- rock-salt lanthanum monoarsenide, +1% uniaxial strain parallel to [110]: optB88-vdW atomic volume 30.1 Å^3/atom [experimental value: unstrained LaAs (Fm-3m): volume 29.09 Å³/atom (diffraction)]
- Mg₄PbSiO₈ [F4̄3m], under biaxial strain of +3% in the (111) plane: MACE-MPA-0 (machine-learned potential) atomic volume 11.6 Å^3/atom
- Ta4VC5 [R-3m], -1% biaxial strain in the (0001) plane: PBE atomic volume 10.7 Å^3/atom
- InAlSb₂ [P3m1]: PET-OMAD-S+D3(BJ) (machine-learned potential) atomic volume 30.6 Å^3/atom